{"compound": "La2FeIr4Ge3", "space_group": "P-4m2", "method": "DFT-PBEsol", "remark": "not the ground state", "volume [Å³/atom]": 18.0}
{"compound": "ordered Mg₀.₂Zn₀.₈S₀.₈Se₀.₂", "space_group": "Imm2", "method": "DFT-PBEsol", "volume [Å³/atom]": 20.5}
{"compound": "alpha-O₇V₂Zn₂", "method": "DFT-HSE06", "volume [Å³/atom]": 13.5, "measured": "O7V2Zn2 (C2/m): volume = 12.71 Å³/atom (diffraction)"}
{"compound": "ordered Sn₀.₅Si₃Ge₂.₅C", "space_group": "R3m", "system": "pressurized to 4.5 GPa", "method": "DFT-PBEsol", "volume [Å³/atom]": 18.0}
{"compound": "chalcopyrite As₂MgSi", "system": "-4.5% (100) biaxial strain", "method": "DFT (LDA)", "volume [Å³/atom]": 22.1}
{"compound": "Bi₄O₁₂ScY₃", "space_group": "Pm", "method": "r²SCAN+D3(BJ)", "volume [Å³/atom]": 14.9}
{"compound": "C₁₂H₈AgN₅O₃", "space_group": "C2", "method": "r²SCAN+D3(BJ)", "volume [Å³/atom]": 10.7, "measured": "volume = 11.46 Å³/atom (293 K, diffraction)"}
{"compound": "rock-salt CdS", "space_group": "Fm-3m", "system": "at 5 GPa", "method": "DFT-r2SCAN", "volume [Å³/atom]": 19.3, "measured": "CdS (F-43m) at ambient pressure: volume = 24.81 Å³/atom (diffraction)"}
{"compound": "CaPb3Ge2O8", "space_group": "C2", "system": "-1% uniaxial strain along [010]", "method": "PET-OMat-S (machine-learned potential)", "volume [Å³/atom]": 16.1}
{"compound": "CoNiSi₂Ti₂", "space_group": "R3m", "method": "DFT-HSE06", "volume [Å³/atom]": 14.3}
{"compound": "BNi₂", "space_group": "P6₃/mmc", "method": "DFT (LDA)", "volume [Å³/atom]": 8.7, "measured": "BNi2 (I4/mcm): volume = 8.82 Å³/atom (diffraction)"}
{"compound": "Fe₃Mn₂Ni₃", "space_group": "R3̄m", "method": "DFT-PBEsol", "remark": "doubtful", "volume [Å³/atom]": 10.3}
{"compound": "K2PdNiH6", "space_group": "P-3m1", "method": "DFT-r2SCAN", "volume [Å³/atom]": 13.6}
{"compound": "B₈CrMo", "space_group": "Pmn2₁", "system": "pressurized to 8 GPa", "method": "DFT-r2SCAN", "volume [Å³/atom]": 7.7}
{"compound": "C₂N₄O₄S₃", "space_group": "C2/c", "system": "pressurized to 4.5 GPa", "method": "HSE06+D3(BJ)", "volume [Å³/atom]": 12.5, "measured": "C2N4O4S3 (C2/c) at ambient pressure: volume = 15.61 Å³/atom (293 K, diffraction)"}
{"compound": "ordered Sc₀.₅In₀.₂₅Ga₀.₂₅N", "space_group": "Imm2", "method": "DFT-r2SCAN", "volume [Å³/atom]": 14.0}